r²SCAN predicts that Sc₂Ba₃O₅Cl₂ (space group I4/mmm) has an E_form of -3.37 eV per atom.
r²SCAN predicts that Nd₃NaSiS₇ (space group P6₃) has an E_form of -1.90 eV per atom.
r²SCAN gives FeSmC₂ (space group Amm2) an E_form of -0.26 eV per atom.
r²SCAN gives LaYO3 (space group R-3) an E_form of -3.72 eV per atom.
r2SCAN+rVV10 gives CuSr₂AsTe (space group P6₃/mmc) an E_form of -1.34 eV per atom.
r²SCAN gives PdSrTe (space group P2₁3) an E_form of -1.18 eV per atom.
r2SCANh predicts that zinc-blende magnesium sulfide has an E_form of -1.68 eV per atom. When MgS (niningerite, Fm-3m) is measured, the formation enthalpy is -345.7 kJ/mol (298.15 K).
r²SCAN gives WLiP (space group P4/nmm) an E_form of -0.43 eV per atom.
r2SCAN+rVV10 gives RbSb (space group P2₁2₁2₁) an E_form of -0.57 eV per atom. In the lab, it shows a formation enthalpy of -100 kJ/mol (298.15 K, National Bureau of Standards selected value).
r²SCAN predicts that Sr4La12Ni16Sn29Sb3 (space group Cmm2) has an E_form of -0.67 eV per atom.
r2SCAN+rVV10 gives SnH6C2P2O6 (space group P31c) an E_form of -1.27 eV per atom.
r2SCAN+rVV10 predicts that HoLiTe₂ (space group Fd-3m) has an E_form of -1.52 eV per atom.
HSE06+D3 gives ordered GaSe₀.₅S₀.₅ (space group R3m) an E_form of -0.71 eV per atom.
r²SCAN predicts that Ni₁₃Sc₃B₂ (space group P6/mmm) has an E_form of -0.38 eV per atom.
r²SCAN predicts that Lu15W8TcO48 (space group P1) has an E_form of -3.18 eV per atom.
r2SCAN+D4 predicts that BiLaOS₂ (space group Pmn2₁) has an E_form of -1.98 eV per atom.